{"compound": "arsenious sulfide", "space_group": "P-1, no. 2", "system": "+2% (001) biaxial strain", "method": "MACE-MPA-0+D3(BJ) (machine-learned potential)", "volume [Å3/atom]": 24.9, "measured": "unstrained As2S3 (P-1): volume = 24.42 Å³/atom (diffraction)"}
{"compound": "CH3F", "space_group": "P21/c", "system": "at 4 GPa", "method": "DFT-LDA", "remark": "doubtful: the cells may differ in a second way, such as a distortion that only some of them made, so their differences needn't come from the stated change", "directional harmonic mean hole mass ⟨1/mh*⟩⁻¹ [m_0]": 2.125}
{"compound": "CaFeNiSi2", "space_group": "C2", "method": "SevenNet-0 (machine-learned potential)", "volume [Å3/atom]": 15.3}
{"compound": "As2S2Se", "space_group": "R3m, no. 160", "system": "+1% equibiaxial strain in (0001), other strain components zero", "method": "DD-RSH-CAM", "calculated Eg (direct) [eV]": 1.085}
{"compound": "intermetallic TaW4Cr4", "space_group": "I4/mmm, no. 139", "system": "under 3 GPa", "method": "r2SCAN+rVV10", "volume [Å3/atom]": 14.0}
{"compound": "Mg2Ge2P3As", "space_group": "Pm, no. 6", "system": "P1 atomic arrangement with 58% mixed pairs", "method": "r2SCAN meta-GGA", "volume [Å3/atom]": 22.9}
{"compound": "Mn2RuZnC", "space_group": "P4/mmm", "method": "SCAN", "remark": "not the ground state; doubtful", "volume [Å3/atom]": 12.3}
{"compound": "NpO2F2", "space_group": "R-3m", "system": "+3% uniaxial strain along [11-20]", "method": "rVV10", "volume [Å3/atom]": 15.6}